Crystal, Symmetry, Case, Theory, Remark, Result, lab value
HfSnS4, -, sheet, WC, -, CBM depth below vacuum 6.33 eV, -
trigonal VCo2Si6, P-3m1, -, GGA-PBE, -, electronic DOS in a window of about ±0.2 eV centered on the Fermi energy 0.386 states/eV per atom, -
Cs2CuSbBr6, P4/mmm, -, PET-OMAD-S (machine-learned potential), -, heat of formation -1.11 eV per atom, -
monoclinic Tl3AsSe2S, Cm, at 2 GPa, GGA-PBEsol, doubtful: the gap is so narrow that the bands may be crossed or inverted, calculated band gap Eg 0.13 eV, -
KNaTaNbO6, Pmmm, -, vdW-DF, doubtful, hole effective mass (harmonic mean over directions) 1.782 mₑ, -
trigonal MgCdZnTe3, P3m1, ε_biax = +0.5% in the (0001) plane, HSE06@PBE, -, calculated band gap Eg 1.67 eV, -
cubic perovskite BaRuO3, -, at 4 GPa, LDA, without LO-TO splitting, ω_max(Γ) 584 cm-1, "BaRuO3 (9-layer polytype, R-3m) at ambient pressure: highest zone-centre phonon 625 cm⁻¹ (single crystal, 300 K, Raman scattering)"
trigonal InAl2P2Sb, P3m1, -, PET-MAD-S 1.6 (machine-learned potential), -, GH 30.19 GPa; E_VRH 78.20 GPa; C11 110.8 GPa; C12 42.15 GPa; C13 35.28 GPa; C33 125.5 GPa, -
PbSnO3, P4mm, -, GW (G₀W₀@PBE), -, "calculated direct gap Eg,dir 3.576 eV", "PbSnO3 (Fd-3m): band gap 2.8 eV (powder, UV-vis diffuse reflectance)"
Hf2ZrTi2N5, Imm2, -0.8% biaxial strain in the (100) plane, GGA-PBE, -, mean atomic volume 10.9 Å³ per atom, -
tetragonal Pb2TiZrO6, P4/mmm, -, r²SCAN, doubtful, average electron effective mass 0.82 mₑ, -
tetragonal CaBiS2F, P4/nmm, -, PBE0@PBE, "doubtful: the k-points may have missed a band edge, or a crossing of bands", calculated band gap Eg 1.75 eV, -